Computed values

Task: estimate the mBEEF result for a 2D slab of Mo$_{4}$Se$_{7}$S (R3m) (1 layer).
Answer: calculated smallest direct gap 1.627 eV

Task: estimate the HSE result for Mg-site Cd in Mg$_{2}$YPt$_{9}$ (P4/mmm) (1 in 4).
Answer: density of states within about 0.4 eV of the Fermi level 0.626 states/eV per atom

Task: estimate the LDA result for Mg$_{6}$In$_{2}$Ga (P$\bar{6}$2m) (remark: doubtful).
Answer: density of states within about 0.4 eV of the Fermi level 0.327 states/eV per atom

Q: What does GGA-PBEsol give for Sn-site Pb in Ni$_{3}$Sn (I4/mmm) (1 in 8)?
A: The density of states within about 0.4 eV of the Fermi level is 0.950 states/eV per atom.

Q: What does r²SCAN give for a (11$\bar{2}$0) slab of LaFeSi$_{2}$ (R$\bar{3}$m) (5.9 Å film) (remark: doubtful: it includes the strain energy of another functional's geometry)?
A: The surface energy is 1.5 J/m2.

Task: estimate the GGA-PBEsol result for Co-site Al (site 6 of 6) in Co$_{6}$AgCu$_{7}$ (Amm2) (8.33% Al).
Answer: lattice constant a 4.110 Å, lattice constant b 2.520 Å, lattice constant c 30.93 Å, mean distance from the doped site to its 12 nearest neighbours 2.518 Å and change in volume per atom 0.792 %

Q: What does HSE03 give for a (100) slab of Ba$_{2}$IrO$_{4}$ (I4/mmm) (6.0 Å film)?
A: The calculated band gap is 0.0 eV.
In the lab, Ba2IrO4 (I4/mmm) shows a band gap of 0.11 eV (film, 295 K, optical absorption edge).

Task: estimate the PET-MAD-S 1.6+D3(BJ) (machine-learned potential) result for a neutral Ga interstitial in Ga2SSe2 (I41md) (50-atom cell, from the pure elements).
Answer: defect formation energy 0.5 eV

Q: What does HISS give for a (11$\bar{2}$0) slab of NiCu$_{2}$Al (R3m) (7.9 Å film)?
A: The calculated band gap is 0.0 eV.

Task: estimate the LDA result for F substituting for O (site 1 of 3) in IrS2O8 (C2/m) (1 in 24) (remark: doubtful: the cells may be in different spin or electronic states, so their differences needn't come from the stated change).
Answer: net spin moment of the cell 0.321 μB and largest spin moment on one atom 0.219 μB

Q: What does vdW-DF2 give for La$_{4}$PdZn (P4/mcc)?
A: The calculated band gap is 0.0 eV.

Q: What does HISS give for La-site Sr in La$_{2}$Pt$_{3}$GaSi$_{4}$ (C222) (1 in 6)?
A: The density of states within about 0.4 eV of the Fermi level is 0.262 states/eV per atom.

Task: estimate the r²SCAN result for vanadium-site Al in MgV$_{2}$O$_{4}$ (I4$_{1}$/amd) (1 in 8) (remark: doubtful: the reference from which the result counts may be unsound).
Answer: change in volume per atom -0.626 %

Q: What does GGA-PBEsol give for a (100) slab of CaMnRuGe$_{2}$ (I$\bar{4}$m2) (4.0 Å film)?
A: The work function is 3.8 eV.

Q: What does r²SCAN give for B substituting for C (site 2 of 2) in TiMoC (R3m) (1 in 8)?
A: The lattice constant a is 5.974 Å, the lattice constant c is 14.85 Å, the mean distance from the doped site to its 6 nearest neighbours is 2.149 Å and the change in volume per atom is 0.803 %.

Task: estimate the r²SCAN result for a (001) slab of LiBeN (P2$_{1}$/c) (11.8 Å film).
Answer: electron affinity 3.1 eV

Q: What does HSEsol give for a (010) slab of MgBi$_{2}$O$_{4}$ (C2/m) (6.7 Å film)?
A: The ionization energy is 6.1 eV.

Q: What does HISS give for the (110) surface of K2MnHgCl6 (P-1) (10.8 Å film) (remark: not the ground state; doubtful: it includes the strain energy of another functional's geometry)?
A: The surface energy is 0.1 J/m2.

Task: estimate the r²SCAN result for Nb$_{3}$Mo$_{2}$Ru (Cmmm).
Answer: energy of formation -0.2 eV/atom

Task: estimate the MS-B86bl result for the (110) surface of Rb2AgRhCl6 (Fm-3m) (14.0 Å film).
Answer: electron affinity 5.2 eV

Task: estimate the r²SCAN result for neutral H in an interstitial position in La$_{3}$MnGaS$_{7}$ (P6$_{3}$) (24-atom cell) (remark: not the ground state).
Answer: largest shift of a host atom 0.202 Å

Task: estimate the SCAN result for SnGe$_{2}$Se$_{2}$Te (Cmc2$_{1}$).
Answer: hole mass (harmonic mean over directions) 0.121 m_e

Task: estimate the MS-PBEl result for IrNi3Pd2 (Amm2).
Answer: calculated band gap 0.0 eV

Q: What does r2SCAN+SOC give for the (110) surface of Ge2SnTe4 (C2/m) (15.5 Å film)?
A: The calculated band gap is 0.0 eV.